* olivine LiMnPO₄: r2SCAN+U calculated band gap 4.30 eV
* LaLu3IrAu3 [Pm]: r2SCAN shear modulus 28 GPa, Young's modulus 75 GPa
* CaSe [P63/mmc]: r2SCAN calculated least direct gap 2.92 eV [observed: CaSe (Fm-3m): smallest direct gap 4.9 eV]
* orthorhombic K₂NiO₂ [Ibam]: r2SCAN density 3.36 g/cm³, energy above competing phases 178 meV/atom, cohesive energy 3.56 eV/atom
* orthorhombic GdCrB₄ [Cmmm]: r2SCAN formation energy -0.65 eV per atom
* rhombohedral NaLuMgSe₃ [R3m]: DD-RSH-CAM with spin-orbit coupling calculated band gap 3.49 eV
* tetragonal GdFePO [P4/nmm]: r2SCAN shear modulus 54 GPa, Young's modulus 136 GPa
* trigonal Sc₂Pt₅In₄ [P3m1]: r2SCAN net magnetic moment 0.00 μB per atom
* GaI3 [I222]: r2SCAN+D4 net magnetic moment 0.00 μB per atom
* orthorhombic Li₆Sc₃Si₅ [Immm]: PBE net magnetic moment 0.00 μB per atom
* alpha-MoCl3 [C2/m]: r2SCAN+rVV10 density 3.70 g/cm³, energy above competing phases -88 meV/atom, cohesive energy 3.75 eV/atom [observed: density 3.74 g/cm³ (α)]
* triclinic K₅Ag₃F₁₂ [P-1]: r2SCAN volume 16.6 Å³ per atom
* orthorhombic MnOF [Pmn2₁]: r2SCAN+rVV10 largest atomic moment 3.31 μB, magnetisation 0.00 T, lead of parallel spins over the best other order -1.2 meV per magnetic atom
* orthorhombic Cs₂LiInBi₂ [Ibam]: PBE formation energy -0.44 eV per atom
* tetragonal Mn₈FeH [I4/mmm]: r2SCAN density 6.48 g/cm³, energy above competing phases 50 meV/atom, cohesive energy 3.25 eV/atom, states at Fermi level 0.56 per eV per atom
* hexagonal IrSeBr [P6₃mc]: HSE06 calculated least direct gap 2.37 eV
* tetragonal KNi₂P₂ [I4/mmm]: r2SCAN+rVV10 formation energy -0.56 eV per atom
* rhombohedral RbPS₃ [R3m]: r2SCAN net magnetic moment 0.00 μB per atom
* Sr3BiFe4O12 [Pmm2]: r2SCAN+U (remark: the magnetic order is undecided) net magnetic moment 0.85 μB per atom
* tetragonal Sr₇Fe₂O₁₁ [I4/mmm]: r2SCAN volume 14.4 Å³ per atom
* orthorhombic ScPtSi [Pnma]: r2SCAN bulk modulus 161 GPa, shear modulus 67 GPa, Young's modulus 177 GPa
* U4PdGa12 [Im-3m]: r2SCAN formation energy -0.48 eV per atom
* Mn2VF6 [P42/mnm]: r2SCAN volume 12.9 Å³ per atom
* monoclinic Cs₂CO₃ [P2₁/c]: r2SCAN volume 21.2 Å³ per atom [observed: volume 21.21 Å³/atom (diffraction)]
* Sr6Bi2AsN [Fm-3m]: r2SCAN+rVV10 net magnetic moment 0.00 μB per atom
* Rb4Nb3VO12 [I4mm]: r2SCAN+rVV10 formation energy -2.67 eV per atom
* LaAcCr2O6 [P42/mnm], transition: Néel: r2SCAN disordered spins, mean field mean-field Néel temperature from disordered spins 430 K
* AlSbOF6 [C2/m]: r2SCAN density 3.95 g/cm³, energy above competing phases 34 meV/atom, cohesive energy 4.45 eV/atom
* ScOsSi [Pnma]: r2SCAN bulk modulus 180 GPa
* tetragonal CuFeBr₄ [P-42c]: r2SCAN+rVV10 largest altermagnetic splitting 0.22 eV, mean altermagnetic splitting 0.045 eV, lead of the best altermagnetic order over the best other 1.8 meV per magnetic atom
* tetragonal Ag₃Sb [I4₁/amd]: r2SCAN density 9.24 g/cm³, energy above competing phases 57 meV/atom, cohesive energy 2.73 eV/atom, states at Fermi level 0.33 per eV per atom [observed: Ag3Sb (dyscrasite, Pmm2): density 9.72 g/cm³ (calculated from X-ray cell)]
* orthorhombic Fe₂Si [Cmcm]: r2SCAN volume 11.5 Å³ per atom